Calculated properties

[DFT (r2SCAN)] RbIn(SeO3)2 (Pnma): atomic volume = 17.1 Å³ per atom [lab value: volume = 16.77 Å³/atom (200 K, diffraction)]